Calculated properties

[BEEF-vdW] lead cadmium tin telluride (Pb2CdSnTe4) [F222]: density of states within about 0.4 eV of the Fermi energy = 0.086 states/eV per atom
[vdW-DF] ZrTe3 [Cmcm], at 4.5 GPa: atomic volume = 29.5 Å3/atom; vs expt.: ZrTe3 (P21/m) at ambient pressure: volume = 28.95 Å³/atom (293 K, diffraction)
[PET-OMAD-S (machine-learned potential)] La4As2SbBi [P2/m], +2.4% uniaxial strain along [100], other dimensions held: E_strained − E_unstrained = 4.342 meV per atom, uniaxial stress (+ tensile, − compressive) = 1.775 GPa
[PBEsol] V5Ru4Pt intermetallic [P4/mmm]: ΔEf = -0.21 eV/atom